DFT results

monoclinic Li4Ca2MgSi2N6 in C2/m, monoclinic by diffusion Monte Carlo on cohesion (with LDA's fixed nodes, against r²SCAN) => change in cohesive energy on going from DFT to diffusion QMC -0.04 eV per atom
Mg3Cu3Ga8 in Immm by r2SCAN meta-GGA => formation energy -0.13 eV per atom
tetragonal copper manganese iodide Cu2MnI4 in I-42m, tetragonal by r²SCAN with spin-orbit coupling in second variation => r2SCAN m_orb at the site with the largest local moment 0.024 Bohr magnetons
rhombohedral SbI3 in R-3 by diffusion Monte Carlo on cohesion (with LDA's fixed nodes) => E_coh (DMC) 1.96 eV per atom; vs measured: cohesive energy 1.73 eV per atom (heats of formation)
tetragonal Fe3Pt4Cu intermetallic in P4/mmm, tetragonal by r2SCAN meta-GGA => formation energy -0.31 eV per atom
tetragonal Li2CaSiSe4 in I-42m, tetragonal, (110) face by r²SCAN+rVV10 => γ_surf 0.51 J/m^2
Cu6ZnSi in Fm-3m, (110) surface by r2SCAN meta-GGA => γ_surf 1.55 J/m^2
Mg8Pd2Pt in Immm by r2SCAN meta-GGA => atomic volume 18.2 A^3/atom
monoclinic tin selenide Sn5Se7 in C2/m, monoclinic by r²SCAN+rVV10 => density 5.94 g/cc, energy above the lowest-energy combination of other phases 28 meV per atom, cohesion energy 3.45 eV per atom, DOS at the Fermi level 0.19 per eV per atom
BaZnO2 in P3121 by r²SCAN+rVV10 => G-modulus 36 GPa, Young's modulus of elasticity 97 GPa
Li3RhH4 in Cmcm by r2SCAN meta-GGA => formation energy -0.47 eV per atom
CdI2-type titanium ditelluride by vdW-DF3-opt2 => magnetization M 0.00 μB/atom
tetragonal Os2Sn3 intermetallic in P-4c2, tetragonal by HSE06 hybrid DFT => magnetization M 0.00 μB/atom
Mn2Te3O8 in C2/c by derived from the RPA on the spins' coupling (on r²SCAN+U's orbitals) => RPA stabilisation of the most favourable antiparallel state with respect to the ferromagnet 9 meV per magnetic atom
hexagonal Zr5CdPb3 intermetallic in P63/mcm, hexagonal, (0001) face by r2SCAN meta-GGA => work function φ 3.47 eV
orthorhombic Sc3Au4Zn2 intermetallic in Amm2, orthorhombic, (102) face by r2SCAN meta-GGA => γ_surf 1.24 J/m^2
monoclinic SiI2Br in C2/m, monoclinic, (13-1) face by r²SCAN+rVV10 => γ_surf 0.12 J/m^2
delafossite CuScO2 in R-3m, (01-12) surface by r2SCAN meta-GGA => ionisation energy 4.75 eV
Ti2GaC MAX phase by r2SCAN meta-GGA => bulk elastic modulus 151 GPa
tetragonal cerium tantalum nitride Ce3Ta2N6 in I4/mmm, tetragonal by r2SCAN meta-GGA => density 8.93 g/cc, energy above the lowest-energy combination of other phases -36 meV per atom, cohesion energy 6.77 eV per atom, DOS at the Fermi level 0.49 per eV per atom
triclinic LiV(PO4)(OH) in P-1, triclinic by r²SCAN+U+rVV10 => largest local moment 1.56 Bohr magnetons, magnetisation μ0M 0.27 T, energy of the lowest non-ferromagnetic order relative to the ferromagnetic state 1 meV per magnetic atom
trigonal barium calcium antimonide BaCa2Sb2 in P-3m1, trigonal by HSE06 hybrid DFT => theoretical minimum direct energy gap 2.15 eV
trigonal Tl2SnSb2Se6 in P-3, trigonal by an optimally tuned hybrid (PBE-based, with a spin-orbit correction) => theoretical Eg,dir − Eg,fund (OT hybrid functional) 0.24 eV
tetragonal gadolinium oxychloride in P4/nmm, tetragonal by r²SCAN+rVV10 => G-modulus 43 GPa, Young's modulus of elasticity 112 GPa
orthorhombic SrCa(CO3)2 in Pmc21, orthorhombic by diffusion Monte Carlo on cohesion (with LDA's fixed nodes) => E_coh (DMC) 5.97 eV per atom
A15 V3Ir in Pm-3n, cubic by r2SCAN meta-GGA => atomic volume 13.4 A^3/atom; vs measured: volume 13.70 Å³/atom (diffraction)
orthorhombic yttrium chromite by r²SCAN+U => atomic volume 10.9 A^3/atom
Ag2MgGeTe4 in I-42m by r2SCAN meta-GGA => formation energy -0.32 eV per atom
triclinic indium gallium oxide In2Ga4O9 in P-1, triclinic by G0W0 with spin-orbit coupling => theoretical band-gap energy 4.20 eV
monoclinic Al2Si2O7 in C2/c, monoclinic by HSE06 hybrid DFT => theoretical minimum direct energy gap 7.25 eV
tetragonal Li2Sr3Sc2O5S2 in I4/mmm, tetragonal by r2SCAN meta-GGA => G-modulus 50 GPa, Young's modulus of elasticity 125 GPa
monoclinic YBr2Cl in C2/m, monoclinic by r²SCAN+rVV10 => magnetization M 0.00 μB/atom